{"compound": "orthorhombic PbHfO3", "space_group": "Pbam", "system": "ε_[010] = -1%, uniaxial", "method": "DFT-PBE", "V/N [Å^3/atom]": 14, "expt.": "unstrained PbHfO3 (Pbam): volume = 14.10 Å³/atom (100 K, diffraction)"}
{"compound": "CoNi4Si10", "space_group": "R-3m", "system": "ε_[0001] = +0.75%, uniaxial", "method": "SevenNet-0 (machine-learned potential)", "V/N [Å^3/atom]": 13}
{"compound": "Sn", "space_group": "R-3", "method": "SevenNet-l3i5 (machine-learned potential)", "remark": "doubtful: this method may have relaxed the cell to another structure than the given one", "V/N [Å^3/atom]": 32, "expt.": "Sn (I41/amd): volume = 27.06 Å³/atom (298 K, diffraction)"}
{"compound": "InAl2Sb3", "space_group": "P3m1", "system": "ε_[1-100] = +1.5%, uniaxial", "method": "PET-OMAD-S (machine-learned potential)", "V/N [Å^3/atom]": 31}
{"compound": "greenockite (CdS)", "method": "r2SCAN+D3(BJ)", "V/N [Å^3/atom]": 25, "expt.": "volume = 25.12 Å³/atom (diffraction)"}
{"compound": "ordered MoS1.5Te0.5", "space_group": "Pmn21", "method": "rev-vdW-DF2", "V/N [Å^3/atom]": 20}
{"compound": "PbTiO3", "space_group": "Amm2", "method": "DFT-PBE", "V/N [Å^3/atom]": 13, "expt.": "PbTiO3 (P4mm): volume = 12.68 Å³/atom (298 K, diffraction)"}
{"compound": "BeAl", "space_group": "P-6m2", "system": "external pressure of 4 GPa", "method": "DFT-r2SCAN", "V/N [Å^3/atom]": 12}
{"compound": "YSc2Ga2N5", "space_group": "Imm2", "method": "PET-OMAD-S+D3(BJ) (machine-learned potential)", "V/N [Å^3/atom]": 11}
{"compound": "β-quartz SiO2", "method": "DFT-PBEsol", "V/N [Å^3/atom]": 14, "expt.": "volume = 13.23 Å³/atom (diffraction)"}
{"compound": "In2GaAs3", "space_group": "P3m1", "method": "rSCAN", "V/N [Å^3/atom]": 27}
{"compound": "Ga6AlAs6Sb", "space_group": "Cm", "system": "external pressure of 2 GPa", "method": "GFN1-xTB (tight binding)", "V/N [Å^3/atom]": 24}
{"compound": "ordered LiBr0.75Cl0.25", "space_group": "Pm-3m", "method": "DFT-r2SCAN", "V/N [Å^3/atom]": 20}
{"compound": "tetragonal NaTaO3", "space_group": "P4/mbm", "method": "PET-OMAD-S+D3(BJ) (machine-learned potential)", "V/N [Å^3/atom]": 12, "expt.": "NaTaO3 (Pnma): volume = 11.74 Å³/atom (diffraction)"}
{"compound": "GeSiCSn", "space_group": "Pm", "system": "(010)-plane biaxial strain: -1%", "method": "DFT-PBEsol", "V/N [Å^3/atom]": 18}
{"compound": "Fe3Ni2Co3Ga2", "space_group": "P4mm", "method": "DFT-PBE", "V/N [Å^3/atom]": 12}
{"compound": "BiAl3O6", "space_group": "R3", "method": "DFT (LDA)", "V/N [Å^3/atom]": 10}
{"compound": "LaGa2", "space_group": "P6/mmm", "system": "(0001)-plane biaxial strain: +1%", "method": "DFT-r2SCAN", "V/N [Å^3/atom]": 24, "expt.": "unstrained LaGa2 (P6/mmm): volume = 23.71 Å³/atom (diffraction)"}
{"compound": "Al4Sb3As", "space_group": "P-43m", "method": "DFT-PBEsol", "V/N [Å^3/atom]": 28}
{"compound": "Ti2TaNbAl12", "space_group": "Pmmm", "system": "ε_[100] = -2%, uniaxial", "method": "DFT-r2SCAN", "V/N [Å^3/atom]": 16}
{"compound": "TiOH2", "space_group": "P4/mmm", "method": "DFT-PBE", "V/N [Å^3/atom]": 13}
{"compound": "TaMo2ReS8", "space_group": "Pmm2", "system": "(010)-plane biaxial strain: -1%", "method": "PET-MAD-S 1.6+D3(BJ) (machine-learned potential)", "V/N [Å^3/atom]": 18}
{"compound": "Sn2CGe", "space_group": "R3m", "system": "(0001)-plane biaxial strain: +2.25%", "method": "DFT (LDA)", "V/N [Å^3/atom]": 22}
{"compound": "ordered Al0.75Ga0.25P", "space_group": "P-43m", "method": "revPBE+D3(BJ)", "V/N [Å^3/atom]": 20}